Simulation summary

1. TiW2 in I4/mmm: DFT (r2SCAN) magnetization M 0.0 Bohr magnetons per atom
2. La2YbO4 in R-3m: DFT (PBE) calculated density 7.50 g/cm³, decomposition energy ΔE_d (compound minus competing phases) 101 meV/atom, cohesion energy 6.39 eV atom⁻¹
3. YNiPb in Pnma: DFT (r2SCAN) calculated density 9.31 g/cm³, decomposition energy ΔE_d (compound minus competing phases) -4 meV/atom, cohesion energy 4.37 eV atom⁻¹, total density of states (TDOS) at E_F 0.49 per eV per atom
4. MgS in P42/mnm: r2SCANh formation energy -1.7 eV atom⁻¹ [experiment: MgS (Fm-3m): formation enthalpy = -346 kJ/mol (298.15 K)]
5. CsCu2Se3 in Cmcm: DFT (r2SCAN) formation energy -0.5 eV atom⁻¹
6. Li2BeSiO4 in Pc: hybrid DFT (HSE06) volume per atom 9 Å³ per atom [experiment: volume = 8.88 Å³/atom (diffraction)]
7. CsNiO2 in C2/c: DFT (r2SCAN) formation energy -1.3 eV atom⁻¹
8. hexagonal indium zinc sulfide in P3m1: r2SCAN+rVV10 volume per atom 23 Å³ per atom [experiment: ZnIn2S4 (R3m): volume = 22.65 Å³/atom (diffraction)]
9. Mg3Fe2O4(OH)4 in P-3m1: HSE06+D3 calculated smallest direct band-gap energy E_g,dir 3.57 eV, calculated density 3.40 g/cm³
10. GdRhAl in Pnma: DFT (PBE) calculated density 8.10 g/cm³, decomposition energy ΔE_d (compound minus competing phases) -45 meV/atom, cohesion energy 5.16 eV atom⁻¹, total density of states (TDOS) at E_F 0.68 per eV per atom
11. HgSO4 (mercury(II) sulfate) in C2/c: r2SCANh volume per atom 14 Å³ per atom [experiment: HgSO4 (Pmn21): volume = 12.59 Å³/atom (diffraction)]
12. CsSiBO4 in Pna2_1: r2SCAN0 volume per atom 13 Å³ per atom
13. VMo2N3 in P6_3mc: DFT (r2SCAN) B_0 365 GPa
14. MnOCl2·2H2O in C2/m: r2SCAN+rVV10 calculated density 2.66 g/cm³, decomposition energy ΔE_d (compound minus competing phases) 66 meV/atom, cohesion energy 3.60 eV atom⁻¹
15. Sr2Pt11Au6 in R-3m: DFT (r2SCAN) formation energy -0.3 eV atom⁻¹
16. La3HgN in Pm-3m: DFT (r2SCAN) calculated density 7.89 g/cm³, decomposition energy ΔE_d (compound minus competing phases) -67 meV/atom, cohesion energy 4.32 eV atom⁻¹, total density of states (TDOS) at E_F 0.76 per eV per atom
17. LaMgCo4 in F-43m: DFT (r2SCAN) magnetization M 0.9 Bohr magnetons per atom
18. (P4S4)(NH3)2 in P1: r2SCAN+D4 magnetization M 0.0 Bohr magnetons per atom
19. CaTi4O9 in P4/m: DFT (r2SCAN) calculated density 4.07 g/cm³, decomposition energy ΔE_d (compound minus competing phases) 218 meV/atom, cohesion energy 6.47 eV atom⁻¹
20. Sr2MgN2 in I4/mmm: DFT (r2SCAN) formation energy -0.6 eV atom⁻¹
21. GeH2Br2 (dibromogermane) in P-1: r2SCAN+D4 volume per atom 24 Å³ per atom
22. ZrNi8BeSi4 in I4/mcm: DFT (r2SCAN) formation energy -0.6 eV atom⁻¹
23. Co2AsO3Cl in Ama2: r2SCAN+U magnetization M 0.0 Bohr magnetons per atom
24. Li2GaMoO4 in P2/c: r2SCAN+U formation energy -2.1 eV atom⁻¹